Calculated properties

| formula | symmetry | case | method | remark | energy of formation [eV/atom] | experimental value |
|---|---|---|---|---|---|---|
| ordered Sn₀.₁₂₅Si₀.₈₇₅ | C2/m | - | PBE+rVV10L | doubtful: it includes the strain energy of another functional's geometry | 0.08 | - |
| PdNb₂O₃S₃ | Cm | freestanding sheet, 1 layer | DFT (LDA) | doubtful: it includes the strain energy of another functional's geometry | -1.62 | - |
| zinc-blende SnC | - | - | SevenNet-0 (machine-learned potential) | - | 0.74 | - |
| ordered Mg₀.₅Cd₀.₂₅Zn₀.₂₅O | Pm | - | rSCAN | doubtful: it includes the strain energy of another functional's geometry | -2.16 | - |
| In3GaO6 | R3 | - | PBE+D3(BJ) | doubtful: it includes the strain energy of another functional's geometry | -1.67 | - |
| ordered Hf₀.₅Ti₀.₅SiO₄ | Imm2 | - | DFT-PBE | doubtful: it includes the strain energy of another functional's geometry | -2.81 | - |
| ordered Ta₀.₅Nb₀.₅P | Cm | - | PET-OMat-S (machine-learned potential) | - | -0.95 | - |
| Mg3ZnO4 | R-3m | - | DFT-PBEsol | - | -2.43 | - |
| ordered AlP₀.₆As₀.₄ | Imm2 | - | PET-OMat-S (machine-learned potential) | - | -0.57 | - |
| ZrTiSnSiO8 | I-4m2 | - | DFT-PBEsol | doubtful: it includes the strain energy of another functional's geometry | -2.54 | - |
| ordered Ga₀.₄Al₀.₆As₀.₂Sb₀.₈ | R3m | - | DFT-PBEsol | - | -0.15 | - |
| Ge2SSe | Pmc21 | - | rev-vdW-DF2 | - | -0.32 | - |
| HfZrSi2 | P21/m | - | vdW-DF | doubtful: it includes the strain energy of another functional's geometry | -0.73 | - |
| AsI3 | R-3 | - | DFT (LDA) | doubtful: it includes the strain energy of another functional's geometry | -0.59 | formation enthalpy -58.2 kJ/mol (298.15 K, evaluated thermochemical table) |
| BaBiO₂Cl | Cmcm | - | DFT-PBE | doubtful: it includes the strain energy of another functional's geometry | -1.94 | - |
| ordered In₂.₅Al₀.₅N₂As | Cm | - | DFT-PBE | - | -0.01 | - |